Q: What does revTPSS give for a neutral Ta-on-W antisite in TaW2C3 in P-6m2 (24-atom cell, from the pure elements) (remark: doubtful: it includes the strain energy of another functional's geometry)?
A: The formation energy E_f is 0.01 eV.

Task: estimate the PET-OMat-S (machine-learned potential) result for the (100) surface plane of monoclinic NbTaC₂ in C2/m, monoclinic (4.4 Å film).
Answer: specific surface energy 1.41 J/m²

Q: What does AM05 give for a two-dimensional crystal of WSSe (remark: doubtful)?
A: The E_vac − E_VBM is 5.77 eV.

Task: estimate the SevenNet-l3i5 (machine-learned potential) result for the (101̄0) surface plane of trigonal ZrCe₂O₆ in P3̄m1, trigonal (13.2 Å film).
Answer: specific surface energy 1.09 J/m²

Task: estimate the LDA result for Si substituting for P (site 3 of 3) in Ga3BP3Sb in Pmm2 (1 in 12).
Answer: energy of substitution 0.39 eV

Q: What does HSE06 give for the point defect I_Se in rhombohedral Al₂MgS₂Se₂ in R3̄m, rhombohedral (under -2.4% of biaxial strain in the (0001) plane (on the ordered crystal's own axes), 12.5% I) (remark: doubtful)?
A: The net spin magnetization integrated over the cell is 0.500 μ_B and the largest atomic spin magnetic moment is 0.028 μ_B.

Task: estimate the PBE result for a (100) film of LaNi2Si2 (about 8 Å thick (on the ordered crystal's own axes), with Sr for the outermost La) (remark: doubtful).
Answer: DOS near EF (about ±0.2 eV) 0.621 states/eV per atom

Task: estimate the PBEsol result for the point defect Pb_Ga in rhombohedral GaAlAsBi in R3m, rhombohedral (1 in 7).
Answer: DOS near EF (about ±0.4 eV) 0.156 states/eV per atom

In the lab, Ga2AlN3 (alloy, P63mc) shows a band gap of 4.09 eV (film, photoluminescence peak).
Task: estimate the PBEsol0 result for a two-dimensional crystal of orthorhombic Ga₂AlN₃ in Fmm2, orthorhombic (2 layers).
Answer: theoretical electronic band gap 4.13 eV

Q: What does PBE+D3 give for the (0001) surface plane of β-Si₃N₄ (4.3 Å film)?
A: The E_vac − E_VBM is 5.78 eV.

Task: estimate the PBE result for the point defect O_Cl in cubic InLiCs₂Cl₆ in Fm3̄m, cubic (8.33% O).
Answer: net spin magnetization integrated over the cell 1 μ_B and largest atomic spin magnetic moment 0.943 μ_B

Task: estimate the PBE result for Se substituting for As (next to 1 Sn and 3 Zn) in ZnSnAs2 in R3m (12.5% Se).
Answer: cell length a 4.237 Å, c 20.68 Å, avg. dopant–NN distance (4 neighbors) 2.619 Å and volumetric strain based on volume per atom 1.916 %

Task: estimate the LDA result for the (112̄0) surface plane of rhombohedral Sn₂CGe in R3m, rhombohedral (5.8 Å film).
Answer: specific surface energy 0.49 J/m²

Q: What does PBE give for the (110) surface of LiBO2 in I-42d (4.5 Å film)?
A: The E_vac − E_VBM is 6.15 eV.

Task: estimate the PBE0@PBE result for the (110) surface plane of cubic H₄NBr in P4̄3m, cubic (14.0 Å film).
Answer: electron affinity 1.13 eV

Task: estimate the r2SCAN+D3(BJ)-ATM result for wurtzite GeC in P63mc.
Answer: theoretical widest band gap in the vicinity of the Fermi level 2.653 eV and theoretical electronic gap between occupied and empty levels 2.653 eV

Q: What does PBE give for the (100) surface of TiAg in P4/nmm (4.3 Å film)?
A: The work function φ is 3.89 eV.

Q: What does PBEsol give for the (101̄0) surface plane of AlZr₂N MAX phase (5.6 Å film)?
A: The DOS near EF (about ±0.2 eV) is 0.754 states/eV per atom.

Q: What does vdW-DF-cx give for a two-dimensional crystal of monoclinic W₂Se₃Te in C2/m, monoclinic (1 layer)?
A: The electron band mass is 0.45 m0.

Q: What does SCAN give for RuNbSb half-Heusler?
A: The theoretical electronic band gap is 0.55 eV.

Q: What does PET-OMAD-S (machine-learned potential) give for tetragonal Nb₃C₂ in P4/mbm, tetragonal?
A: The ΔEf is -0.30 eV per atom.

Task: estimate the HSE06 result for CsKSiF6 in F-43m.
Answer: theoretical electronic band gap 9.39 eV

Experiment gives In (I4/mmm) a work function of 4.2 eV.
Q: What does PBE+rVV10L give for the (001) surface plane of body-centered tetragonal In (9.2 Å film)?
A: The work function φ is 3.98 eV.

Task: estimate the r2SCAN result for tetragonal PdAg₂H₂ in I4/mmm, tetragonal.
Answer: DOS near EF (about ±0.4 eV) 0.138 states/eV per atom

In the lab, ZnS (phase not stated) shows an ionisation energy of 7.5 eV.
Task: estimate the PBE result for the (112̄0) surface plane of 4H-ZnS (9.6 Å film).
Answer: E_vac − E_VBM 6.15 eV

Q: What does PBEsol give for monoclinic TaHf₇C₅ in Cm, monoclinic?
A: The theoretical electronic band gap is 0.00 eV.

Task: estimate the HSE06 result for a two-dimensional crystal of GeBiInSe₄.
Answer: theoretical electronic band gap 1.18 eV

Q: What does LDA give for the (110) surface plane of fcc Cu (7.5 Å film)?
A: The average distance from each atom to its closest neighbor is 2.427 Å, the slab thickness between the outermost nuclei is 6.060 Å and the minimum atomic pair distance r_min is 2.426 Å.

Q: What does PBE give for monoclinic Al₁₂As₉Sb₂P in Pm, monoclinic?
A: The average volume per atom is 24.3 Å3/atom.

Q: What does PBE give for the (100) surface plane of tetragonal CdBaSbF in P4/nmm, tetragonal (7.0 Å film)?
A: The electron affinity is 2.78 eV.

Q: What does PBEsol give for the (100) surface of LaPd2Sb2 in P4/nmm (9.3 Å film)?
A: The work function φ is 4.20 eV.

Q: What does PBEsol give for the point defect V_N⁰ (next to 1 In and 5 Sc) in tetragonal InScN₂ in P4/nmm, tetragonal (32-atom cell, from the pure elements)?
A: The formation energy E_f is 3.20 eV.